With WC, we obtain for Y3Ni2MnAl3 in P-62m (spins up-up-down) a total magnetic moment per atom of 0.11 Bohr magnetons per atom.
Calculations on Ru3Pd3Al5Ga in Cmm2 with PET-OMAD-S (machine-learned potential) yield a cell volume per atom of 13.5 Å3/atom.
Calculations on C15 NbCo2 in Fd-3m (-2.4% uniaxial strain along [111]) with r²SCAN-L yield an electronic density of states near the Fermi level (within about 0.2 eV) of 1.573 states/eV per atom, a strain energy per atom of 8.779 meV per atom and a longitudinal stress in uniaxial tension (+) or compression (−) of -8.900 GPa.
Calculations on Cs2SnCl2At2 in I4/mmm with DFT-PBEsol yield a me* of 0.25 m₀.
Calculations on CsOsF6 in R-3m (+1% uniaxial strain along [1-100], other dimensions held) with DD-RSH-CAM yield a computed bandgap energy of 8.20 eV.
Calculations on Sn4Si7C in P3m1 with DFT-r2SCAN yield a computed bandgap energy of 0.00 eV.
With PBEsol+SOC, we obtain for BaMn2Sn2 in I4/mmm a total magnetic moment per atom of 0.00 Bohr magnetons per atom.
Calculations on Li8Pb in I4/mmm (on the lattice of Li8Ge) with PET-OMat-S (machine-learned potential) yield an elastic tensor component C11 of 50.54 GPa, an elastic tensor component C12 of 5.42 GPa, an elastic tensor component C13 of 19.74 GPa, an elastic tensor component C33 of 46.14 GPa and an elastic tensor component C44 of 14.00 GPa.
With r²SCAN+rVV10, we obtain for Mo2W2S5Te3 in P3m1 an incompressibility of 53 GPa.
Calculations on Au2CuIn in I4/mmm with PET-OMAD-S (machine-learned potential) yield an arithmetic mean of the Voigt and Reuss shear moduli of 10.93 GPa, a Hill Young's modulus EH of 31.84 GPa, an E − E(Pmmn) of 23.77 meV per atom, a Poisson's ratio (Hill) of 0.457, a polycrystalline longitudinal sound velocity of 3.094 km s⁻¹ and a polycrystalline transverse sound velocity of 0.873 km s⁻¹.
With DFT-PBEsol, we obtain for FeRh4ZnCd2 in P4/mmm (remark: not the ground state) an incompressibility of 185 GPa.
In experiments on CaZnGe2O6 (C2/c), the volume is 12.01 Å³/atom (298 K, diffraction). With DFT-PBEsol, we obtain for CaZnGe2O6 in R-3 a cell volume per atom of 12.4 Å3/atom.
Experiment gives unstrained CuNbO3 (C2/m) a smallest direct gap of 2.09 eV (powder, diffuse reflectance). With evGW@r²SCAN, we obtain for CuNbO3 in P2_1/c (+1% biaxial strain in the (001) plane) a computed min. direct gap of 1.724 eV and a median optical transition energy of 5.397 eV.
With HSE06+D3(BJ), we obtain for ScAlSb2 in P6_3mc a computed bandgap energy of 0.30 eV.
Calculations on BaZnCdGa2 in Imm2 with DFT-HSE06 yield a computed bandgap energy of 0.00 eV.
With SevenNet-0 (machine-learned potential), we obtain for Ta3V7FeAl in P3m1 a cell volume per atom of 14.7 Å3/atom.
With DFT-r2SCAN, we obtain for Cs2AuP in Cmcm a me* of 0.41 m₀.
When C8H6O4 (P-1) at ambient pressure is measured, the volume is 9.85 Å³/atom (298 K, diffraction). Calculations on C8H6O4 in P-1 (at 2 GPa) with HSE06+D3(BJ) yield a cell volume per atom of 8.5 Å3/atom.
With AM05, we obtain for CaNi2AlSi in I-4m2 an electronic density of states near the Fermi level (within about 0.2 eV) of 0.566 states/eV per atom.
Calculations on Pd5ZnBi in P4/mmm (+3% biaxial strain in the (001) plane) with DFT-PBEsol (remark: doubtful) yield an electronic density of states near the Fermi level (within about 0.2 eV) of 0.625 states/eV per atom and a strain energy per atom of 9.131 meV per atom.
With DFT-r2SCAN, we obtain for Pt3Ni2Al in Cmmm (remark: doubtful: the result may have an error that comes from the set-up or the analysis) a lowest q = 0 optical phonon frequency ν_opt (minus sign if imaginary) of -397.3 cm^-1.
With DFT (LDA), we obtain for Hf8NiAu3 in P4/mmm an electronic density of states near the Fermi level (within about 0.4 eV) of 0.560 states/eV per atom.
With HISS, we obtain for Hf2FeCo3 in P6_3/mmc a computed bandgap energy of 0.00 eV.
With DFT-HSE06, we obtain for Ga6AlAsSb6 in Imm2 a computed min. direct gap of 0.876 eV and a hole effective mass (harmonic mean over directions) of 0.112 m₀.